- Ir2 S3 [Pbcn, orthorhombic]: r2SCAN+rVV10 net spin moment 0.0 μB/atom
- dolerophanite (Cu2O(SO4)): r²SCAN net spin moment 0.0 μB/atom [measured: CuS0.5O2.5 (alloy, C2/m): saturation moment per atom 0.0575 μB (along b, 1.5 K, neutron diffraction)]
- ordered ZnSe0.8S0.2 [I-4, tetragonal]: optB86b-vdW net spin moment 0.0 μB/atom
- O7 Ta2 Th1 [C2/m, monoclinic]: r2SCAN+rVV10 net spin moment 0.0 μB/atom
- Γ-Fe4Zn9: r²SCAN net spin moment 0.8 μB/atom
- InGaSe3 [P61]: r2SCANh net spin moment 0.0 μB/atom
- Ag2 Cd1 S4 Si1 [Pna21, orthorhombic]: r²SCAN net spin moment 0.0 μB/atom
- wakefieldite (YVO4): r2SCANh net spin moment 0.0 μB/atom
- Ir3 La1 [R-3m, rhombohedral]: r2SCAN+rVV10 net spin moment 0.0 μB/atom
- Cd1 Cu2 Ge1 Se2 Te2 [Fmm2, orthorhombic]: r2SCAN+rVV10 net spin moment 0.0 μB/atom
- Cu9 Ga2 La1 [I41/amd, tetragonal]: r²SCAN net spin moment 0.0 μB/atom
- N2S3O [Cc]: optB86b-vdW net spin moment 0.0 μB/atom
- Zn2TeS [P-4m2]: HSE net spin moment 0.0 μB/atom
- ilmenite-type MgSnO3 [R-3, rhombohedral]: HSE06+D3 net spin moment 0.0 μB/atom
- Cr5 Si1 [Cmmm, orthorhombic]: GGA-PBEsol net spin moment 0.0 μB/atom
- In2 O7 V2 [I41md, tetragonal]: r2SCAN+U net spin moment 0.2 μB/atom
- LiVO(PO4)·2H2O [Cmce, orthorhombic]: r2SCAN+U (remark: the magnetic order is undecided) net spin moment 0.1 μB/atom
- Ca1 Pt5 [P6/mmm, hexagonal]: r²SCAN net spin moment 0.0 μB/atom
- Sc10Al4O3 [I4/mmm]: r²SCAN net spin moment 0.0 μB/atom
- AgSnF6 [P-1]: GGA-PBEsol net spin moment 0.0 μB/atom
- Ag2CrO4 [Pnma]: HSE net spin moment 0.0 μB/atom
- hexagonal antiperovskite Ba3BiN: r2SCAN+rVV10 net spin moment 0.0 μB/atom
- Au1 Pd1 Sb2 [P-3m1, trigonal]: r²SCAN net spin moment 0.0 μB/atom
- ordered GaSb0.5P0.5 [P-4m2, tetragonal]: HSEsol net spin moment 0.0 μB/atom